First-principles data

[r²SCAN+rVV10] GaCa2GeN (P21/m, No. 11): K_0 = 63 GPa
[r²SCAN] In2Ir2Mg3 (R-3m, No. 166): G-modulus = 28 GPa, Young's modulus (Y) = 77 GPa
[r²SCAN] orthorhombic PtSi (Pnma, No. 62): K_0 = 189 GPa
[a photodiode's simulation (drift-diffusion, with HSE06's gap and AMSET on r²SCAN's bands)] kesterite SnZnAg2Te4, wavelength: 840, thickness: 500, diameter: 5, bias: 0, gap: HSE06, bands: semilocal: bandwidth (BW) as a photodiode = 69.17 GHz, QE (λ = 840 nm) = 97 %, bandwidth-efficiency product (BEP) = 67.37 GHz, photocurrent density at saturation = 6884.5 A/cm²
[r²SCAN] skutterudite CoAs3: mean atomic volume = 17.2 Å³/atom [experiment: volume = 17.26 Å³/atom (diffraction)]
[HSE06+D3] CdI2-type MgI2: theoretical direct band gap = 4.87 eV, theoretical fundamental gap including spin–orbit effects = 4.04 eV, ρ = 4.77 g/cc, energy above the convex hull of competing phases = -704 meV atom⁻¹ [experiment: density = 4.43 g/cm³ (hexagonal)]
[Boltzmann equation in r²SCAN] NbSbO5 (C2/c): mean relative spectral width of the phonon modes at 300 K from Boltzmann transport theory at the r²SCAN level = 10.70 %
[r²SCAN, with independent particles] IrSr3NaO6 (R-3c, No. 167): thin-film extinction coefficient (k) at λ = 248 nm = 0.14, optical constant n of the film at a wavelength of 248 nm = 2.41
[HSE] Rb2AlF5 (P4/mmm): theoretical direct band gap = 8.38 eV
[r²SCANh] TlPbCuAs2S5 (P-1): mean atomic volume = 24.2 Å³/atom
[r²SCAN] Ti2HfN4 (Cmcm, No. 63): mean atomic volume = 10.3 Å³/atom
[r²SCAN] BeY6Se5 (C2/m, No. 12): formation energy from the elements = -1.74 eV atom⁻¹